formula & symmetry & system & functional & computed energy gap [eV] & measured \\
\hline
BiAs2Te3 & P-3m1 & +3.6% shear strain between [1-100] and [0001] & sX-LDA & 0.00 & - \\
Cd₃Zn₂Se₂Te₃ & No. 160 & - & hybrid DFT (HSE06) & 1.22 & - \\
In₃Al₂P₃As₂ & No. 160 & ε_biax = -3.6% in the (0001) plane, all other strains zero & hybrid DFT (HSE06) & 1.38 & - \\
C₂₀H₁₂I₂N₄O₄ & No. 9 & - & HSE06+D3(BJ) & 2.02 & - \\
NiAs-type IrSn & - & - & DFT (PBEsol) & 0.00 & - \\
WMo₂S₆ & - & freestanding sheet & MS2 & 1.67 & - \\
SnGeO₄ & No. 65 & (100) plane strained biaxially by +1.2% & evGW0@PBEsol & 2.84 & - \\
Ta₂Re₂S₅Te₃ & No. 156 & - & r2SCAN+D3(BJ) & 0.00 & - \\
NbPt4Se8Te2 & P3m1 & at 2 GPa & PBEsol+DMFT & 0.00 & - \\
CdPbPSb & No. 24 & - & DFT-LDA & 0.00 & - \\
MgAg₂Zn & No. 123 & at the lattice parameters of MgAg₂Sn & DFT (PBEsol) & 0.00 & - \\
WMo₂S₂Se₄ & No. 8 & (001) plane strained biaxially by -3.6% & PBE0 & 2.16 & - \\
Cu₆GaSb & No. 25 & - & WC & 0.00 & - \\
C10H6S2 & P-1 & at 2 GPa & M05-2X & 5.44 & - \\
Y2Zr6SO & Fm-3m & on the lattice of Sc2Zr6SO & DFT (r2SCAN) & 0.00 & - \\
WMo₂Se₄Te₂ & No. 156 & +2.4% uniaxial strain parallel to [11-20] & SOGGA & 0.44 & - \\
Cs₂TiClBr₅ & No. 107 & - & DD-RSH-CAM & 4.20 & - \\
BaSbO₃ & No. 221 & 2 GPa & vdW-DF2 & 0.00 & BaSbO3 (breathing-distorted cubic perovskite, Fm-3m) at ambient pressure: smallest direct gap = 2.54 eV (powder, 300 K, diffuse reflectance spectroscopy) \\
BaRu₂SiP & No. 107 & - & hybrid DFT (HSE06) & 0.00 & - \\
SrGeCl6 & Fm-3m & - & DFT (r2SCAN) & 2.09 & - \\
WCr2PtC & P4/mmm & -0.5% biaxial strain in the (001) plane & r2SCAN+rVV10 & 0.00 & - \\
Pd₂Bi & No. 36 & - & HSEsol & 0.00 & Pd2Bi (phase not stated): band gap = 0 eV (a metal, no gap) \\
B4 magnesium oxide & - & - & DFT-LDA & 3.40 & MgO (Fm-3m): band gap = 7.6 eV \\
CaCd₂S₃ & No. 12 & at the lattice parameters of CaMg₂S₃ & DFT (r2SCAN) & 2.22 & - \\